Task: estimate the r2SCAN result for Al₄Pt₂Rh (space group R-3m).
Answer: reflectance trough wavelength 740 nm and reflectance at the dip 53 %

Q: What does r2SCAN give for RhZr₂Sc (space group Immm)?
A: The interband ε2 at 0.5 eV is 56, the interband ε2 at 0.75 eV is 47, the interband ε2 at 1 eV is 40, the interband ε2 at 1.25 eV is 29, the interband ε2 at 1.5 eV is 26 and the interband ε2 at 2 eV is 23.

Task: estimate the r2SCAN+rVV10 result for ordered SrBr₁.₆Cl₀.₄ (space group P4/n).
Answer: stiffness coefficient c11 60.3 GPa, stiffness coefficient c12 24.9 GPa, stiffness coefficient c13 20.3 GPa, stiffness coefficient c33 38.8 GPa, stiffness coefficient c44 15.6 GPa and stiffness coefficient c66 18.7 GPa

Q: What does r2SCAN give for Ga₅RuSc (space group P4/mmm)?
A: The Sc 3d electron count per atom (filled states) is 2.1, the normalized first moment of the occupied Sc 3d projected density of states about EF is -2.29 eV, the Ru 4d electron count per atom (filled states) is 7.6, the normalized first moment of the occupied Ru 4d projected density of states about EF is -2.54 eV, the Ga 4s electron count per atom (filled states) is 1.1 and the normalized first moment of the occupied Ga 4s projected density of states about EF is -6.69 eV.

Q: What does r2SCAN give for Sc₄SrSi₅O₁₇ (space group P2₁/m)?
A: The calculated smallest direct band-gap energy Eg,dir is 5.15 eV.

Task: estimate the r2SCAN result for Y₂BaSi₂S₈ (space group Cc).
Answer: E_above_hull 10 meV/atom, E_coh per atom 5.03 eV per atom and volumetric mass density 3.36 g/cm³

Q: What does r2SCAN give for PtIrRhMn (space group Pmmm)?
A: The density of states at the Fermi energy including spin-orbit interaction is 0.69 per eV per atom and the SOC-corrected cohesive energy is 5.32 eV per atom.

Task: estimate the r2SCAN+rVV10 result for C₇H₆ClNS (space group P-1).
Answer: magnitude of e²qQ/h at the S site 31.5 MHz, highest pure quadrupole resonance frequency of sulfur 17.7 MHz, principal EFG component Vzz at the Cl site 34.7 ×10²¹ V/m², ηQ(Cl) 0.11, magnitude of e²qQ/h at the Cl site 68.5 MHz and highest pure quadrupole resonance frequency of chlorine 34.3 MHz

Task: estimate the r2SCAN result for La₃Li₄Ge₄ (space group Immm).
Answer: atomic volume 21.5 Å^3/atom
In the lab, La3Li4Ge4 (Immm) shows a volume of 21.33 Å³/atom (200 K, diffraction).

Q: What does r2SCAN give for AgY₃N (space group Imma)?
A: The interband ε2 at 0.5 eV is 20, the interband ε2 at 0.75 eV is 16, the interband ε2 at 1 eV is 16, the interband ε2 at 1.25 eV is 17, the interband ε2 at 1.5 eV is 12 and the interband ε2 at 2 eV is 9.7.

Task: estimate the HSE06 result for SrTiP₂O₈ (space group C2/c).
Answer: calculated smallest direct band-gap energy Eg,dir 4.56 eV and calculated energy gap including spin-orbit interaction 4.54 eV
Experiment gives SrTiP2O8 (phase not stated) an optical gap of 3.6 eV (UV absorption edge, UV-Vis absorption).

Q: What does HSE06 give for ordered Cs₀.₅Rb₀.₅SnAs (space group P3m1)?
A: The calculated bandgap is 0.72 eV.

Q: What does r2SCAN shifted to the HSE06 gap give for sanmartinite (WZnO₄)?
A: The direct-transition absorption onset at α = 1 × 10⁴ cm⁻¹ is 4.55 eV, the calculated blueshift of the absorption onset from the bandgap is 0.14 eV, the direct-transition absorption onset at α = 10 × 10⁴ cm⁻¹ is 4.93 eV, the direct contribution to the absorption coefficient at 589 nm is 0.00 per μm and the theoretical maximum power conversion efficiency of a 0.5 μm thick solar cell from direct absorption is 0.0 %.

Task: estimate the r2SCAN+rVV10 result for Bi₂Sc₄SbSe (space group P2/m).
Answer: Bader partial charge averaged over Sc sites 1.57 e, Bader partial charge averaged over Bi sites -1.54 e, Bader partial charge averaged over Sb sites -1.69 e and Bader partial charge averaged over Se sites -1.50 e

Q: What does r2SCAN+rVV10 give for AgTeS (space group P1)?
A: The energy separation between the two highest valence bands is 0.70 eV.

Task: estimate the r2SCAN shifted to the HSE06 gap result for TcLi₅O₆ (space group C2/m).
Answer: calculated blueshift of the absorption onset from the bandgap 0.21 eV, direct-transition absorption onset at α = 10 × 10⁴ cm⁻¹ 2.89 eV, direct contribution to the absorption coefficient at 589 nm 0.00 per μm and theoretical maximum power conversion efficiency of a 0.5 μm thick solar cell from direct absorption 7.0 %